Task: estimate the PBEsol result for monoclinic Mn4Pd8MgZnBi2 [C2/m].
Answer: volume 15.9 Å³/atom

Task: estimate the PBEsol result for AuZn2Ge [P4/mmm].
Answer: volume 16.0 Å³/atom

Q: What does SevenNet-l3i5 (machine-learned potential) give for monoclinic Ca2HfBiO6 [P21/c]?
A: The volume is 13.9 Å³/atom.

Q: What does r2SCAN give for Co6NiTa2Ti2 [P3m1]?
A: The volume is 12.7 Å³/atom.

Q: What does PBEsol give for monoclinic Sc6PBi5 [C2/m]?
A: The volume is 24.7 Å³/atom.

Q: What does HSE06 give for trigonal CsRbMgFeH6 [P3m1]?
A: The volume is 15.8 Å³/atom.

Task: estimate the r2SCAN result for V4CuAgGa2 [Pm].
Answer: volume 14.0 Å³/atom

Q: What does PBEsol give for Ta4AlSn [I422]?
A: The volume is 17.9 Å³/atom.

Q: What does PBEsol give for triclinic AgAuTl2Te8 [P-1]?
A: The volume is 28.8 Å³/atom.

Q: What does r2SCAN give for NaAgMnTe2 [Cm] (at 0.5 GPa)?
A: The volume is 27.1 Å³/atom.

Task: estimate the rVV10 result for monoclinic CH4N2S [P21/c] (at a pressure of 8 GPa).
Answer: volume 9.0 Å³/atom
As measured, CH4N2S (P21/c) at ambient pressure has a volume of 11.88 Å³/atom (diffraction).

Task: estimate the LDA result for monoclinic Ge2ZnO3 [P21/m].
Answer: volume 13.2 Å³/atom

Q: What does MACE-MPA-0 (machine-learned potential) give for TiCo4Cu [F-43m]?
A: The volume is 12.1 Å³/atom.

Task: estimate the PET-OMAD-S (machine-learned potential) result for trigonal Au4Ga3P3 [P3m1].
Answer: volume 18.2 Å³/atom

Task: estimate the SevenNet-l3i5 (machine-learned potential) result for cubic LiPd2In [Fm-3m].
Answer: volume 16.1 Å³/atom

Q: What does SevenNet-l3i5 (machine-learned potential) give for monoclinic MgCu7O8 [Cm] (remark: doubtful: it relaxed to a cell whose proportions differ from the given one's by over 8%)?
A: The volume is 11.7 Å³/atom.